Simulation summary

Task: estimate the DFT-r2SCAN result for Ti2PdSb [P4/mmm].
Answer: magnetization M 0.00 μ_B/atom

Task: estimate the DFT-r2SCAN result for VRhIr2 [Cmcm].
Answer: magnetization M 0.00 μ_B/atom

Task: estimate the DFT-r2SCAN result for NaCoHfS3 [P2_1/m].
Answer: magnetization M 0.33 μ_B/atom

Task: estimate the DFT-r2SCAN result for LaCo6Ga6 [Immm].
Answer: magnetization M 0.79 μ_B/atom

Q: What does DFT-r2SCAN give for Np(OH)2Cl [P2_1/m]?
A: The magnetization M is 0.00 μ_B/atom.

Q: What does r2SCAN+U give for AgFe(SO4)2 [C2/m]?
A: The magnetization M is 0.00 μ_B/atom.

Q: What does DFT-r2SCAN give for ordered Sc2Hf0.5Zr0.5 [C2/c]?
A: The magnetization M is 0.27 μ_B/atom.

Q: What does DFT-r2SCAN give for V12RuGa3 [Pmmm]?
A: The magnetization M is 0.00 μ_B/atom.

Task: estimate the r2SCAN+U result for TlCuPuBr5 [C2/c].
Answer: magnetization M 0.62 μ_B/atom

Q: What does DFT-r2SCAN give for Sr2ZrIrO6 [Fm-3m]?
A: The magnetization M is 0.10 μ_B/atom.

Task: estimate the r2SCAN+U result for Sr3Co2O4Cl2 [I4/mmm].
Answer: magnetization M 0.00 μ_B/atom

Q: What does DFT-r2SCAN give for LaGd3V4O16 [C222]?
A: The magnetization M is 0.29 μ_B/atom.

Task: estimate the r2SCAN+U result for Ca2Fe9O13 [C2/m].
Answer: magnetization M 0.00 μ_B/atom

Task: estimate the r2SCAN+U result for copper(II) hexafluorotitanate [I4/mmm].
Answer: magnetization M 0.00 μ_B/atom

Q: What does r2SCAN+U+rVV10 give for V2Cl3F [C2/m]?
A: The magnetization M is 0.00 μ_B/atom.

Q: What does r2SCAN+U give for CoSn(BO3)2 [R-3]?
A: The magnetization M is 0.30 μ_B/atom.
Measurements on it find a saturation moment per atom of 0.213 μB (powder, in a saturating field, 1.8 K, saturation magnetization in fields up to 14 T).